Calculated properties

Within G0W0 from r²SCAN, plus r²SCAN's shift by spin-orbit coupling, orthorhombic CsYHgSe₃ [Cmcm] (structure relaxed with r2SCAN+rVV10) is found to have a computed band gap of 2.7 eV. Experiment gives it a band gap of 2.54 eV (single crystal, (001) face, single-crystal optical absorption).

Within MS2, alpha-trimagnesium dibismuthide is found to have a computed band gap of 0.0 eV. In the lab, Mg3Bi2 (amorphous) shows an optical gap of 0.26 eV (film, 85 K, as deposited, unannealed, optical absorption).

Li2CdGeS4 [Pmn21] (on the r2SCAN structure) was studied in G0W0 from r²SCAN, plus r²SCAN's shift by spin-orbit coupling, where its computed band gap equals 4.1 eV. Measurements on it find an optical gap of 3.15 eV (powder, direct, diffuse reflectance).

Within PBE0, NaIn(TeO3)2 [Pbca] is found to have a computed band gap of 5.1 eV.